* Ni3Fe (Pmmn), (100) surface, 6.0 Å film: r²SCAN D(E) averaged from about 0.2 eV below to about 0.2 eV above E$_F$ 0.882 states/eV per atom, spin polarization near the Fermi level -69.75 %, largest atomic spin magnetic moment 3.158 μ_B
* monoclinic LiGeTaO$_5$ (C2/c): SevenNet-l3i5 (machine-learned potential) cell volume per atom 13.0 A^3/atom [observed: volume = 12.59 Å³/atom (diffraction)]
* CrCo (P4/mmm), (110) surface, 8.6 Å film: PBEsol (remark: doubtful) electron work function 4.70 eV
* TaNb5N6 (P-62m): MACE-MPA-0 (machine-learned potential) stiffness matrix element C44 134.8 GPa, VRH Poisson's ratio 0.311, polycrystalline longitudinal sound velocity 8.332 km s⁻¹, polycrystalline shear wave velocity 4.367 km s⁻¹, θ$_D$^el 655.5 K